crystal  space group  system  functional  remark  result  measured
VCuGa2  P4/mmm  -  LDA  doubtful: it includes the strain energy of another functional's geometry  formation energy from the elements -0.2 eV/atom  -
Ag5Au2  C2/m, no. 12  +1% biaxial strain in the (100) plane  r2SCAN  -  atomic volume 17 Å³/atom  -
Co4Ge4TaV3  P-1, no. 2  -  r2SCAN  -  mass density 9.229 g/cm^3; average nearest-neighbor distance 2.379 Å; lattice constant a 7.102 Å; lattice constant b 7.104 Å; lattice parameter c 7.850 Å  -
lead metastannate  Pnma, no. 62  at 6 GPa  r2SCAN  -  theoretical minimum vertical band gap 2.623 eV  PbSnO3 (Fd-3m) at ambient pressure: band gap = 2.8 eV (powder, UV-vis diffuse reflectance)
STaTe3Ti  P3m1, no. 156  -  r2SCAN  doubtful: it includes the strain energy of another functional's geometry  formation energy from the elements -0.8 eV/atom  -
carbon dioxide  P42/mnm, no. 136  at 4 GPa  rVV10  -  atomic volume 11 Å³/atom  CO2 (Pa-3) at ambient pressure: volume = 14.82 Å³/atom (150 K, diffraction)
Sn6CuTeSe  P-6  -  r2SCAN+SOC  -  formation energy from the elements 0.2 eV/atom  -
HfN4Ti2V  Cm, no. 8  -  PBEsol  -  mass density 8.206 g/cm^3; average nearest-neighbor distance 2.114 Å; lattice constant a 19.58 Å; lattice constant b 3.024 Å; lattice parameter c 5.232 Å; lattice angle β of the conventional cell 95.14 degrees  -
Al2Ir3Ta  P63/mmc, no. 194  -  r2SCAN  -  electronic density of states near the Fermi level (within about 0.4 eV) 0.395 states/eV per atom  -
B8 aluminium phosphide  -  -  PBEsol  -  atomic volume 16 Å³/atom  -
Ba2ScAgO4  P4/mmm  -  SevenNet-0 (machine-learned potential)  -  atomic volume 19 Å³/atom  -
InNb2  Cmcm, no. 63  -  HSE06  -  atomic volume 19 Å³/atom  -
Cu2Ge2SSe3  I4/mmm, no. 139  at 4 GPa  LDA  -  electronic density of states near the Fermi level (within about 0.2 eV) 0.481 states/eV per atom  -
Fe3MnN4  Fmm2, no. 42  -  r2SCAN  -  atomic volume 9 Å³/atom  -
Zr2PdNiCu2In2  P-4m2  -  WC  -  electronic density of states near the Fermi level (within about 0.2 eV) 0.429 states/eV per atom  -
Al2CuRu  P4/mmm, no. 123  -  r2SCAN  -  atomic volume 13 Å³/atom  -
Mo2Ta5  R-3m, no. 166  -  PBEsol  -  electronic density of states near the Fermi level (within about 0.2 eV) 0.964 states/eV per atom  -
C8H8N2O2  C2/c, no. 15  at 3 GPa  HSE06+D3(BJ)  -  atomic volume 8 Å³/atom  C8H8N2O2 (C2/c) at ambient pressure: volume = 9.38 Å³/atom (133 K, diffraction)
AgBi2S3Cl  P21/m  +2% biaxial strain in the (001) plane  PBE0@PBE  -  theoretical minimum vertical band gap 2.444 eV  -
Ni2SSe  P-4m2, no. 115  -  r2SCAN  -  formation energy from the elements -0.3 eV/atom  -
In2AgSb  P4/mmm  -  MS0  -  formation energy from the elements 0.1 eV/atom  -
HgMg2Se2Te  Cm, no. 8  -  LDA+U  -  atomic volume 28 Å³/atom  -
CrO4S  C2/c, no. 15  -  r2SCAN  -  maximum site-projected spin moment 3.742 μB; median optical transition energy E_med 11.33 eV  -
vanadium(III) bromide  C2/m, no. 12  spins alternating (001) planes  rVV10  -  atomic volume 27 Å³/atom  -
C8H6I2N2  Pca21  -  rVV10  doubtful  CBM effective mass 1.87 m0  -
simple cubic bismuth  -  -  WC  -  theoretical energy gap 0.0 eV  Bi (phase not stated): band gap = 0.8 eV (monolayer, planar honeycomb bonded to SiC(0001), topologically nontrivial gap)
Ag2Au6InSb  C2, no. 5  -  PBEsol  -  lattice constant a 5.029 Å; lattice constant b 14.87 Å; lattice parameter c 5.016 Å; mass density 15.05 g/cm^3; average nearest-neighbor distance 2.893 Å; lattice angle β of the conventional cell 106.0 degrees  -
Ag2GeP6Si2Sn  P1, no. 1  P1 order with 57% unlike pairs  LDA  -  electronic density of states near the Fermi level (within about 0.4 eV) 0.163 states/eV per atom  -
Mg5Y  P6/mmm, no. 191  -  HSE06  -  electronic density of states near the Fermi level (within about 0.2 eV) 0.351 states/eV per atom  -
CaO6SnTe  P312, no. 149  -  r2SCAN  -  formation energy from the elements -2.0 eV/atom  -
Co3Pt2Si4  P3m1, no. 156  -  PET-OMat-S (machine-learned potential)  -  atomic volume 14 Å³/atom  -
CaAg6Ge2  P4/mmm  -  PBEsol  without LO-TO splitting  ω_max(Γ) 255 cm-1  -